DFT results

orthorhombic GaIn3PAs3 in Amm2 | PET-MAD-S 1.6 (machine-learned potential) | formation energy from the elements -0.39 eV atom⁻¹
HfGeO4 in Cmmm, +1.5% biaxial strain in the (001) plane | DFT (LDA) | atomic volume 10.9 A^3/atom [lab value: unstrained HfGeO4 (I41/a): volume = 10.34 Å³/atom (diffraction)]